Simulation summary

[DFT-PBEsol] MgHfPtZn [F-43m] (remark: without LO-TO splitting): highest-frequency Γ mode without LO–TO splitting = 274 1/cm
[DFT-PBEsol] Al₇P₂As₃Sb₂ [R3m, no. 160], under biaxial strain of -1.5% in the (101̄0) plane (remark: without LO-TO splitting): highest-frequency Γ mode without LO–TO splitting = 450 1/cm
[PET-MAD-S 1.6 (machine-learned potential)] K₂HSCl [P2₁/m, no. 11]: softest optical mode frequency at q = 0 (negative if unstable) = 55.59 1/cm
[r²SCAN+D3(BJ)] Mg-Rh compound MgRh₅ [P6̄2m, no. 189], under biaxial strain of +1% in the (0001) plane: cell volume per atom = 14.0 Å3/atom
[DFT-HSE06] NiAs-type beryllium telluride [P6₃/mmc, no. 194] (remark: doubtful: it includes the strain energy of another functional's geometry): ΔHf = 0.06 eV/atom
[PET-OMat-S (machine-learned potential)] cobalt molybdenum fluoride (CoMoF₆) [R3̄, no. 148] (remark: not the ground state): G_Hill = 22.01 GPa, modulus of elasticity (Hill average) = 51.47 GPa, C11 = 48.41 GPa, C12 = -0.62 GPa, C13 = 22.86 GPa, C33 = 65.03 GPa
[DFT (LDA)] MgScZnPt [P4mm] (remark: doubtful): Fermi velocity averaged over the Fermi surface = 5.108 10⁵ m/s
[DFT-HSE06] Gd-Cu-In compound GdCu₂In [Fm3̄m, no. 225]: cell volume per atom = 18.7 Å3/atom [measured: volume = 18.31 Å³/atom (diffraction)]
[GFN1-xTB (tight binding)] AlB₄N₅ [I4̄m2, no. 119] (remark: doubtful): harmonic mean of the directional hole effective masses = 1.921 mₑ
[SevenNet-0 (machine-learned potential)] Sr₃VAsO₈ [R3m, no. 160]: cell volume per atom = 14.6 Å3/atom
[SCAN] InSeF [P6₃mc, no. 186]: average electron effective mass = 0.06 mₑ
[DFT-HSE06] barium silver oxide (BaAgO₂) [Cmmm, no. 65]: theoretical band gap Eg = 0.00 eV
[HISS] Hf-Zr-Rh compound Hf₄ZrRh [P4/mmm, no. 123]: cell volume per atom = 21.0 Å3/atom
[DFT-HSE06] cesium nickel hydride (CsNiH) [Cmcm, no. 63]: cell volume per atom = 23.5 Å3/atom
[B3LYP+SOC] Cu3Al3SeS5 [P31m]: theoretical band gap Eg = 0.86 eV
[DFT-PBEsol] yttrium scandium aluminum nitride (YScAl₂N₄) [C2/m, no. 12], under biaxial strain of -1.2% in the (010) plane: softest optical mode frequency at q = 0 (negative if unstable) = 196.3 1/cm, mean high-frequency relative permittivity = 8.153, isotropically averaged refractive index n(λ → ∞) = 2.855
[r²SCAN+SOC] ordered Sn₀.₈Ge₀.₁Si₀.₁ [I4̄, no. 82]: electronic DOS in a window of about ±0.2 eV centered on the Fermi energy = 0.015 states/eV per atom
[SevenNet-0 (machine-learned potential)] Ca3SbIBr2 [P4/mmm]: ΔHf = -1.67 eV/atom
[DFT-r2SCAN] Ba-In-Ga compound BaIn₂Ga₂ [I4/mmm, no. 139]: cell volume per atom = 25.9 Å3/atom
[DFT-r2SCAN] BaSnF₆ (barium hexafluorostannate) [R3̄m, no. 166], uniaxial [112̄0] strain of -1%: average strain perpendicular to the loading direction = 0.308 %
[DFT-PBEsol] iridium boride (Ir₂B) [P6₃/mmc, no. 194]: theoretical band gap Eg = 0.00 eV
[DFT-PBEsol] TlPF₄ [C2, no. 5]: average electron effective mass = 1.34 mₑ
[DFT-PBEsol] Ca₂SiGeO₆ [Fm3̄m, no. 225], same cell size and shape as Sr₂SiGeO₆: softest optical mode frequency at q = 0 (negative if unstable) = -185.9 1/cm, mean high-frequency relative permittivity = 4.232, isotropically averaged refractive index n(λ → ∞) = 2.057, linear birefringence (e-ray index minus o-ray index) = 0.000
[PBEsol+U] Eu2FeH6 [Fm-3m]: softest optical mode frequency at q = 0 (negative if unstable) = 107.1 1/cm